Computed values

learned potential, on a structure that it relaxed and DFT didn't run on (0001) Pt₃Ni surface in R3̄m, slab: large finished: adsorption energy of H by a learned potential, on a structure that it relaxed and DFT didn't = -0.19 eV, adsorption energy of O by a learned potential, on a structure that it relaxed and DFT didn't = 2.15 eV, adsorption energy of H less that of O by a learned potential, on a structure that it relaxed and DFT didn't = -2.34 eV
r2SCAN run on TaTi₇N₈ in Fm3̄m finished: density = 6.76 g/cm³, energy above competing phases = 30 meV/atom, cohesive energy = 6.77 eV/atom, states at Fermi level = 0.39 per eV per atom
r²SCAN+rVV10 run on La4C9 in R3c finished: formation energy = -0.30 eV/atom
r²SCAN+rVV10 run on Cd₈K₁₆Te₁₅ in P1 finished: density = 3.87 g/cm³, energy above competing phases = 30 meV/atom, cohesive energy = 2.60 eV/atom
r2SCAN run on Os₃Ti₂Si in I4/mmm finished: shear modulus = 155 GPa, Young's modulus = 394 GPa
r2SCAN run on NaGe₂ in C2/m finished: density = 3.94 g/cm³, energy above competing phases = 58 meV/atom, cohesive energy = 3.03 eV/atom
HSE06+D3 run on WS₂ in P6̄m2 finished: calculated least direct gap = 2.49 eV, calculated band gap with spin-orbit coupling = 1.62 eV, density = 7.47 g/cm³, energy above competing phases = 46 meV/atom; vs observed: WS2 (P-6m2): optical gap 2.0 eV (film, 1 layer, photoluminescence); WS2 (P63/mmc): smallest direct gap 1.98 eV (300 K, A exciton transition energy, exciton binding not added); WS2 (hexagonal, P63/mmc): density 7.5 g/cm³ (298 K)
r2SCAN run on Sn₂Ti₃C₂ in P3̄m1 finished: net magnetic moment = 0.00 μB/atom
r²SCAN+rVV10 run on IrLa₅As₄ in I4/m finished: volume = 28.6 Å³/atom
r2SCAN run on Sn₂RuSc₃Y₂ in P4/mmm finished: shear modulus = 46 GPa, Young's modulus = 114 GPa
r2SCAN run on Ti3WC4 in Cmmm finished: density = 7.69 g/cm³, energy above competing phases = 23 meV/atom, cohesive energy = 7.34 eV/atom, states at Fermi level = 0.33 per eV per atom
HSE06 run on InCdAsTe in R3m finished: calculated least direct gap = 0.38 eV, calculated band gap with spin-orbit coupling = 0.13 eV
r2SCAN run on AlPtNb in Cmcm finished: energy above competing phases = 3 meV/atom, cohesive energy = 6.05 eV/atom, states at Fermi level = 0.34 per eV per atom
a learned potential, on slabs that it relaxed and DFT didn't run on L12 Pt₃Ti in Pm3̄m finished: mean surface energy of the equilibrium shape, from slabs that a learned potential relaxed and DFT didn't = 2.53 J/m², share of the equilibrium shape on its main form of face, from slabs that a learned potential relaxed and DFT didn't = 72 %, flatness of the equilibrium shape, from slabs that a learned potential relaxed and DFT didn't = 1, elongation of the equilibrium shape, from slabs that a learned potential relaxed and DFT didn't = 1, sphericity of the equilibrium shape, from slabs that a learned potential relaxed and DFT didn't = 0.92
r2SCAN run on La₂BaO₄ in Fd3̄m finished: depth of the self-trapped hole's level = 1.27 eV, hole self-trapping energy = 0.47 eV
r2SCAN run on PtPdSe₂ in P2₁/c, neutral vacant Se site finished: change of the net moment by a vacancy = 0.00 μB
r2SCAN run on La3SnC in Pm-3m finished: volume = 28.5 Å³/atom
HSE06 run on Cs2InAlO4 in I-4 finished: calculated least direct gap = 4.53 eV, calculated band gap with spin-orbit coupling = 4.51 eV
r2SCAN run on HfGeO4 in P21/c, (001) surface (remark: perhaps lowered by a distortion) finished: surface energy = 0.70 J/m2
r²SCAN+U run on NbNiBa₂O₆ in P6₃mc finished: bulk modulus = 140 GPa
r2SCAN run on (101̄) Sc₆GeC₂Se₃ surface in C2/m (remark: on (10−1), with the saddle 0.25 eV below the gas) finished: barrier to splitting gaseous NH3 in r2SCAN = 0.00 eV
r2SCAN run on PtHgO₂ in P2₁/c finished: calculated band gap = 0.80 eV
r2SCAN run on CoMg₂Ge₆ in Cmce finished: formation energy = 0.00 eV/atom
r2SCAN run on TlIrTi₂ in I4/mmm finished: shear modulus = 54 GPa, Young's modulus = 142 GPa